DFT results

crystal & symmetry & observed & method & remark & result \\
\hline
HfNi9Ga2 & P4/mmm & - & r²SCAN & - & density of states at the Fermi level with spin-orbit coupling 0.59 per eV per atom \\
Pb2NiPdO6 & R3 & - & HSE & - & computed E$_{gap}$ 1.19 eV \\
Sr$_9$Co$_2$Mn$_5$O$_{21}$ & C2/c & - & r2SCAN+U & - & magnetic moment per atom 0.00 μB/atom \\
NbGe & P212121 & - & r²SCAN & - & reflectivity (450 nm) 48 %; reflectivity (550 nm) 49 %; reflectivity (633 nm) 54 %; reflectivity (650 nm) 54 % \\
MnCoGe & P-62m & MnCoGe (Pnma): net moment = 1.29 μB/atom & r²SCAN & - & magnetic moment per atom 1.56 μB/atom \\
GdFe$_4$B & P6/mmm & - & r²SCAN & - & ⟨q$_{Bader}$⟩(Gd) 1.43 e; ⟨q$_{Bader}$⟩(Fe) -0.14 e; ⟨q$_{Bader}$⟩(B) -0.87 e \\
Cr3RuRh2 & P4/mmm & - & r²SCAN & - & width of the photon-energy range with hyperbolic dispersion 0.00 eV; average interband dielectric loss factor ε″ over the 800–2500 nm band 71 \\
Ag2Au4Al & Cmmm & - & r²SCAN & - & lightness (L*) 92; a* value -3; CIELAB b* (+ yellow, − blue) 7; chroma in the CIE L*a*b* colour space 8 \\
Ti3CuAl2N & Fd-3m & - & r²SCAN & - & lightness (L*) 77; a* value 2; CIELAB b* (+ yellow, − blue) 7; chroma in the CIE L*a*b* colour space 7 \\
MnGa2TeS3 & P1 & - & r²SCAN & - & magnetic moment per atom 0.00 μB/atom \\
BaZn$_2$In$_9$ & P6/mmm & - & r²SCAN & - & Ba 5d contribution to N(E$_F$) in states per eV per Ba atom 0.58; Zn 3d contribution to N(E$_F$) in states per eV per Zn atom 0.015; In 5s contribution to N(E$_F$) in states per eV per In atom 0.12; In 5p contribution to N(E$_F$) in states per eV per In atom 0.34 \\
CaLa$_4$Bi$_5$ & Immm & - & r2SCAN+rVV10 & - & reflectivity (450 nm) 37 %; reflectivity (550 nm) 31 %; reflectivity (633 nm) 32 %; reflectivity (650 nm) 33 % \\
Ca$_2$Zn$_3$Ga$_4$Ge & P$\bar{4}$m2 & - & r²SCAN & - & Zn–Ga nearest-neighbor distance 2.44 Å; Ga–Ge nearest-neighbor distance 2.60 Å; Ca–Zn nearest-neighbor distance 3.17 Å \\
Cs$_2$B$_{12}$Br$_{12}$ & R$\bar{3}$ & - & r2SCAN+rVV10 & - & energy above the convex hull 13 meV per atom; crystal binding energy relative to isolated atoms 4.41 eV/atom; calculated density 3.63 g/cm^3 \\
Ti$_4$WRu$_5$ & P4/mmm & - & r²SCAN & - & unscreened Drude plasma frequency ħω_p 4.10 eV; minimum Drude plasma frequency over polarization directions 2.71 eV; position of the lowest plasmon resonance 11.03 eV; solar absorptance α$_s$ (opaque) 41 %; visible transmittance T$_{vis}$ at a film thickness of 10 nm 11 %; width of the photon-energy range with hyperbolic dispersion 0.00 eV \\
GdYBr$_3$ & C2/m & - & r2SCAN+rVV10 & - & splitting between the top valence band and the next same-spin band 0.00 eV \\
CaPd$_2$Al$_2$ & I4/mmm & - & r²SCAN & - & ⟨q$_{Bader}$⟩(Ca) 1.43 e; ⟨q$_{Bader}$⟩(Pd) -2.35 e; ⟨q$_{Bader}$⟩(Al) 1.64 e \\
Au$_6$SnSb & I4/mmm & - & r²SCAN & - & density of electronic states at ε$_F$ 0.19 per eV per atom \\
TiPdAuZn & F$\bar{4}$3m & - & r²SCAN & - & average QTAIM atomic volume of Ti 9.8 Å^3; average QTAIM atomic volume of Pd 18.6 Å^3; average QTAIM atomic volume of Au 21.3 Å^3; average QTAIM atomic volume of Zn 12.1 Å^3 \\
Hf$_4$C$_3$N & Pm$\bar{3}$m & - & r²SCAN & - & reflectivity (450 nm) 33 %; reflectivity (550 nm) 33 %; reflectivity (633 nm) 34 %; reflectivity (650 nm) 35 % \\
Mg5Ag4Bi & P4/mmm & - & r²SCAN & metallic, and in good metals electrons carry most of the heat & bulk-to-shear modulus ratio 3.67; longitudinal wave velocity 3.65 km s⁻¹; shear wave velocity 1.63 km s⁻¹; average sound velocity 1.84 km s⁻¹; Debye temperature θ$_D$ 203 K; theoretical minimum κ$_L$ 0.53 W/(m K) \\
Rb$_2$LiAlAs$_2$ & Ibam & - & r2SCAN+rVV10 shifted to the HSE06 gap & - & computed absorption threshold measured from the band-gap energy 0.22 eV; photon energy hν at the 10 per micron onset of direct absorption 2.84 eV; 589 nm absorption coefficient due to k-conserving transitions 0.00 per μm; maximum theoretical PV efficiency for a 0.5-micrometer-thick absorber (direct absorption only) 13.2 % \\
Ba2CuF7 & C2/c & - & r²SCAN & - & V$_{zz}$(Ba) -11.2 ×10²¹ V/m²; electric field gradient asymmetry η at the barium nucleus 0.92; magnitude of the Ba quadrupole coupling constant 64.2 MHz; highest nuclear quadrupole resonance frequency of barium 36.4 MHz; V$_{zz}$(Cu) -29.3 ×10²¹ V/m²; electric field gradient asymmetry η at the copper nucleus 0.17 \\
Li$_6$CdTl$_5$ & Immm & - & r²SCAN & - & volume per atom 20.0 Å³/atom \\